TlAsSe2 (P21/c) by vdW-DF-cx → volume 26.5 Å³ per atom; vs measured: volume = 27.29 Å³/atom (293 K, diffraction)
monazite-type strontium chromate, on the r2SCAN structure by HISS → calculated band gap 4.89 eV; vs measured: band gap = 2.45 eV (monazite-type, optical absorption)
KV2O4(IO3)3 (Ima2) by LAK → ΔE_f -1.33 eV atom⁻¹
hexagonal magnesium diboride by revPBE+D3 → bulk modulus B 158 GPa; vs measured: bulk modulus = 155 GPa (hexagonal MgB2 (AlB2 type), powder, 300 K, synchrotron x-ray diffraction in diamond anvil cell)
dimorphite (tetraarsenic trisulfide) by B3LYP (remark: it relaxed far from the starting structure) → calculated lowest direct bandgap 4.00 eV
rutile-type manganese difluoride by revPBE (remark: the highest of several in any direction) → ω_LO(q → 0) 433 1/cm
Ba2TiO4 (P21/c) by DFT (r2SCAN) → volume 17.8 Å³ per atom; vs measured: volume = 17.61 Å³/atom (diffraction)
BaHo2ZnO5 (Pnma) by HSEsol → lattice parameter a 12.149 angstrom, lattice parameter b 5.624 angstrom, length of lattice vector c 6.968 angstrom; vs measured: a = 7.071, b = 12.342, c = 5.712 Å (orthorhombic green phase (BaY2CuO5 type), (Pbnm setting, x-ray powder Rietveld refinement, on the paper's own axes)
orthorhombic iodine by r2SCAN+D3 → volume 41.6 Å³ per atom; vs measured: volume = 41.15 Å³/atom (100 K, diffraction)
L12 YPt3 (Pm-3m) by BEEF-vdW → lattice parameter a 4.152 angstrom; vs measured: a = 4.076 Å (diffraction)
Si (silicon) by BEEF-vdW → transverse optical phonon frequency at the Γ point 510 1/cm, ω_LO(q → 0) 510 1/cm; vs measured: zone-centre TO phonon = 520 cm⁻¹ (diamond, degenerate with LO, Raman), zone-centre LO phonon = 526 cm⁻¹
Ba3InS4Cl (I4/mcm) by DFT (LDA) → ΔE_f -1.92 eV atom⁻¹
CsSc(SeO3)2 (Pnma) by optB86b-vdW → lattice parameter a 17.519 angstrom, lattice parameter b 5.656 angstrom, length of lattice vector c 6.867 angstrom; vs measured: a = 17.48, b = 5.604, c = 6.992 Å (298 K, diffraction, on the paper's own axes)
1T-PtS2 (P-3m1), on the r2SCAN+rVV10 structure by QSGW with the vertex → calculated lowest direct bandgap 1.44 eV
orthorhombic beryllium silicon nitride (Pna21) by r2SCANh → isotropic shear modulus 192 GPa, Young's modulus (isotropic average) 454 GPa, effective isotropic Poisson ratio 0.186, C11 538 GPa, C12 128 GPa, C13 81.8 GPa
K2FeGe3Se8 (P21) by DFT (PBEsol) → volume 27.8 Å³ per atom; vs measured: volume = 28.22 Å³/atom (153 K, diffraction)
Ag6Mo10O33 (P-1) by PBE0 (remark: it relaxed far from the starting structure) → lattice parameter a 7.508 angstrom, lattice parameter b 9.000 angstrom, length of lattice vector c 11.542 angstrom, interaxial angle alpha 75.23 deg, β angle 76.08 deg, interaxial angle gamma 71.74 deg
CsGdCdSe3 (Cmcm) by DFT (PBE) → calculated lowest direct bandgap 1.43 eV; vs measured: band gap = 2.6 eV (single crystal, (010) face)
NaB15 (Imma) by DFT (PBEsol) → lattice parameter a 5.814 angstrom, lattice parameter b 10.264 angstrom, length of lattice vector c 8.365 angstrom; vs measured: a = 5.847, b = 10.298, c = 8.415 Å (diffraction, on the paper's own axes)
V5Ge3 (I4/mcm) by DFT (PBE) → lattice parameter a 9.579 angstrom, length of lattice vector c 4.845 angstrom; vs measured: a = 9.566, c = 4.841 Å (polycrystal, powder X-ray diffraction)
tetragonal AIS by LAK → volume 26.0 Å³ per atom; vs measured: volume = 24.16 Å³/atom (diffraction)
hafnium tin carbide MAX phase by OFR2 → C33 266 GPa, C44 104 GPa, C66 93.3 GPa
Nd3Ni13B2 (P6/mmm) by DFT (r2SCAN) → ΔE_f -0.35 eV atom⁻¹
rock-salt calcium telluride (Fm-3m) by DFT (r2SCAN) → calculated lowest direct bandgap 3.06 eV
nickel orthoborate kotoite by revPBE (remark: in its own antiferromagnetic order) → total magnetic moment per atom 0.00 Bohr magnetons per atom
1T-zirconium(IV) sulfide (P-3m1) by DFT (PBEsol) → lattice parameter a 3.629 angstrom, length of lattice vector c 5.887 angstrom; vs measured: a = 3.66, c = 5.85 Å (C6 (CdI2 type), 298 K)
MnNb2O6 (manganese niobate) (Pbcn) by PBE+U (remark: in its own antiferromagnetic order) → total magnetic moment per atom 0.00 Bohr magnetons per atom
ZrCl3 (zirconium trichloride) (P63/mcm) by HSE06+D3 → volume 25.6 Å³ per atom; vs measured: ZrCl3 (C2/m): volume = 40.84 Å³/atom (diffraction)
Ca(OH)2 (slaked lime) (P-3m1) by vdW-DF3-opt2 → isotropic shear modulus 23.6 GPa, Young's modulus (isotropic average) 59.1 GPa, effective isotropic Poisson ratio 0.254, C11 109 GPa, C12 34.6 GPa, C13 13.9 GPa; vs measured: shear modulus = 21.2 GPa (single crystal, Brillouin scattering), Young's modulus = 52.2 GPa (single crystal, Brillouin scattering), Poisson's ratio = 0.23 (single crystal, Brillouin scattering), C11 = 102 GPa (portlandite, single crystal, Brillouin spectroscopy), C12 = 32.1 GPa (single crystal, Brillouin scattering), C13 = 8.4 GPa (portlandite, single crystal, Brillouin spectroscopy)
YGa (Cmcm) by PBE0 → total magnetic moment per atom 0.00 Bohr magnetons per atom
pyrite-type nickel diselenide by DFT (PBEsol) → spin contribution to the Ni magnetic moment 0.00 μB
YVO4 (yttrium orthovanadate) (I41/amd) by HSE06+D3 → top Γ-point phonon frequency ν_max with the long-range dipole-dipole (LO-TO) correction 1007 1/cm